Nb2CN (R-3m), neutral boron interstitial (B_i), periodic cell with 28 atoms
functional: DFT (PBEsol)
maximum atomic displacement in the host lattice: 0.633 angstrom

CrPCl (P3m1), ultrathin sheet, 2 layers thick
functional: hybrid DFT (HSE06)
net magnetic moment μ: 0.67 μB per atom

Fe2Si (iron silicide) (I4/mmm), (001) face, t_film = 17.6 Å
functional: WC
workfunction: 4.64 eV

MgSb2O6 (P4_2/mnm)
functional: PET-OMat-S (machine-learned potential)
V/N: 11.7 Å3/atom
expt.: volume = 10.97 Å³/atom (diffraction)

Ru2FeSn (Fm-3m), neutral Fe-on-Ru antisite, 32-atom cell
functional: DFT (PBEsol)
average outward displacement of the defect's nearest neighbors: -0.039 angstrom
maximum atomic displacement in the host lattice: 0.055 angstrom

Fe-Pt-Hg compound FePt2Hg (P4/mmm), (110) face, t_film = 4.1 Å
functional: DFT (r2SCAN)
electronic density of states near the Fermi level (within about 0.2 eV): 0.434 states/eV per atom
spin polarization ratio near the Fermi energy: -15.70 %

Tl3AsSeS2 (Cm)
functional: WC
V/N: 26.3 Å3/atom

rutile IrO2, antimony substituting for iridium (Sb_Ir), substitution level 1/8
functional: DFT (PBEsol)
electronic density of states near the Fermi level (within about 0.4 eV): 0.423 states/eV per atom

Au-In-Sn compound AuInSn (I4mm), (110) face, t_film = 9.3 Å
functional: PET-MAD-S 1.6 (machine-learned potential)
surface formation energy: 0.39 J m⁻²

Ba-Ag-Bi compound BaAgBi (P6_3/mmc), (11-20) face, t_film = 9.8 Å
functional: SevenNet-l3i5+D3(BJ) (machine-learned potential)
surface formation energy: 0.73 J m⁻²

Sb2Te3 (R-3m), neutral Sb vacancy, under -1% of biaxial strain in the (0001) plane, 35-atom cell
functional: PBE+D3(BJ)
computed largest gap near EF: 0.232 eV
computed occupied-unoccupied gap: 0.000 eV
expt.: undoped Sb2Te3 (R-3m): band gap = 0.3 eV (300 K)

Na2HF (P4/mmm), (110) face, t_film = 9.4 Å
functional: SevenNet-l3i5+D3(BJ) (machine-learned potential)
surface formation energy: 0.40 J m⁻²